Mg2ZrN2 (space group P-3m1) (-3% uniaxial strain along [0001]) was studied in DFT (r2SCAN), where its lattice constant a equals 3.205 Å, its lattice constant c equals 7.499 Å, its density equals 4.178 g/cm³, its mean distance to the nearest neighbour equals 2.229 Å, its shortest distance from Mg to its first shell of neighbours equals 2.228 Å and its longest distance from Mg to its first shell of neighbours equals 2.228 Å. bismuth-IV was studied in DFT-PBEsol, where its lattice constant a equals 11.34 Å, its lattice constant b equals 6.660 Å, its lattice constant c equals 6.535 Å, its density equals 11.25 g/cm³ and its mean distance to the nearest neighbour equals 3.293 Å. Experiment gives Bi (Cmce) a = 4.53, c = 4.87 Å (film, 1 layer, 295 K, STM, on the paper's own axes). Experiment gives Bi (R-3m) a density of 9.78 g/cm³ (printed as specific gravity). tetragonal ordered HgS₀.₂₅Se₀.₂₅Te₀.₅ (space group I4̄2m) was studied in DFT (r2SCAN), where its lattice constant a equals 6.329 Å, its lattice constant c equals 12.58 Å, its density equals 7.700 g/cm³, its mean distance to the nearest neighbour equals 2.671 Å, its shortest distance from Hg to its first shell of neighbours equals 2.604 Å and its longest distance from Hg to its first shell of neighbours equals 2.815 Å. Within DFT (r2SCAN), tetragonal Cs₂TlVSe₄ (space group I4̄2m) is found to have a lattice constant a of 8.604 Å, a lattice constant c of 7.785 Å, a density of 4.823 g/cm³, a mean distance to the nearest neighbour of 2.707 Å, a shortest distance from Tl to its first shell of neighbours of 3.091 Å and a longest distance from Tl to its first shell of neighbours of 3.091 Å.